Simulation summary

r2SCAN gives a (112) slab of SrS2 [#140] (outermost layer a half layer of Sr2S2, subsurface S) a tensile surface stress averaged over directions of 0.9 N/m.

r2SCAN predicts that a random alloy of Al0.75Ir0.25F3 [R-3c] has a mean nearest neighbour distances (Al–F) of 1.81 Å and a mean nearest neighbour distances (Ir–F) of 2.00 Å.

HSE06 predicts that In on Sn's site next to In on Sn's site in rutile SnO2 [P42/mnm] has a transition level above valence band (+1/0) of 0.20 eV, a transition level below conduction band (+1/0) of 2.64 eV, a transition level above valence band (0/-1) of 0.62 eV, a transition level below conduction band (0/-1) of 2.22 eV, a transition level above valence band (-1/-2) of 1.16 eV and a transition level below conduction band (-1/-2) of 1.68 eV.

r2SCAN+rVV10 predicts that OsHBrCl6 [#1] has a layer spacing in the crystal of 5.25 Å and a shortest contact between layers of 3.54 Å.

r2SCAN gives a (110) slab of Ca2Al2O5 [#46] (outermost layer a half layer of Al, subsurface CaO, from the bulk band edges) an electron affinity of -0.19 eV.

r2SCAN with HSE06 band edges gives Li on Cd's site in CdAl4As4Se [R3m] (remark: further charges may be stable) a zero phonon line (electron capture at charge 0) of 1.86 eV, a relaxation energy (electron capture at charge 0) of 0.50 eV, a mean phonon energy (electron capture at charge 0) of 28 meV, a lower bound on the Huang Rhys factor (electron capture at charge 0) of 17.7, a classical barrier to nonradiative capture (electron capture at charge 0) of 0.93 eV and an emission peak if radiative (electron capture at charge 0) of 1.37 eV.

r2SCAN+rVV10 predicts that UH2Br [#166] has an energy above hull of 6 meV/atom, a cohesive energy of 3.95 eV/atom, a density of 7.90 g/cm³ and a formation energy with spin-orbit coupling of -0.889 eV/atom.

r2SCAN with HSE06 band edges gives substitutional selenium on the bromine site (Se(Br)) in Y3O4Br [#63] (under the most favorable growth conditions for the defect) a formation energy with Fermi level at valence band top (charge +1) of 0.28 eV, a formation energy with Fermi level at valence band top (charge 0) of 1.14 eV and a formation energy with Fermi level at valence band top (charge -1) of 3.12 eV.

r2SCAN with HSE06 band edges predicts that interstitial beryllium (Be(i)) in RbBe2P3O10 [#15] has a transition level above valence band (+2/0) of 3.75 eV and a transition level below conduction band (+2/0) of 3.85 eV.

When Ba2Bi2O2Se3 (P21/c) is measured, the volume is 26.45 Å³/atom (295 K, diffraction). r2SCAN+rVV10 gives Ba2Bi2O2Se3 [#12] a volume of 26.3 Å³/atom.

r2SCAN gives a (001) slab of SrAg2GeF8 [#10] (outermost layer a half layer of Ag, subsurface F) a surface energy of 0.46 J/m2.

r2SCAN predicts that a (10-1) slab of La2Cu2P3 [#12] (outermost layer CuP, subsurface La) has a tensile surface stress averaged over directions of 1.3 N/m.